## perovskite lanthanum yttriate
HSE06 hybrid DFT results
calculated Eg: 6.32 eV

## cubic nickel zinc nitride Ni3ZnN [Pm-3m]
r2SCAN meta-GGA results
magnetic moment: 0.00 Bohr magnetons per atom

## monoclinic tantalum carbide Ta10C9 [C2/m]
r2SCAN meta-GGA results
average volume per atom: 11.6 Å^3/atom

## monoclinic platinum aluminum germanide Pt2AlGe [P2_1/c]
DFT (PBEsol) results
modulus of rigidity: 62 GPa
E: 165 GPa

## tetragonal magnesium chromium titanium nitride MgCrTi2N4 [I-4m2]
r2SCAN meta-GGA results
modulus of rigidity: 196 GPa
E: 467 GPa

## LaPaB4C2 [R-3m], (10-17) surface
r2SCAN meta-GGA results
E_surf: 1.67 J m⁻²

## tetragonal Ge2Ir8MgRb2Sc5 [I4/mmm]
r2SCAN+rVV10 results
average volume per atom: 19.1 Å^3/atom

## NbSi [Pnma]
r2SCAN meta-GGA results
mass density: 6.54 g/cc
energy relative to the most stable decomposition products: 59 meV atom⁻¹
E_coh per atom: 6.13 eV atom⁻¹
DOS at EF: 0.54 per eV per atom

## cubic aluminium antimonide [F-43m]
r2SCAN+rVV10 results
average volume per atom: 29.2 Å^3/atom
observed: volume 28.86 Å³/atom (diffraction)

## CsCl-type GaRu
r2SCAN meta-GGA results
modulus of rigidity: 103 GPa
E: 269 GPa

## Sr6Mn2Fe2O13 [P4/mmm]
r2SCAN meta-GGA results
E_f: -2.61 eV atom⁻¹

## Ca2O(SO4) [P21/c]
r2SCANh results
magnetic moment: 0.00 Bohr magnetons per atom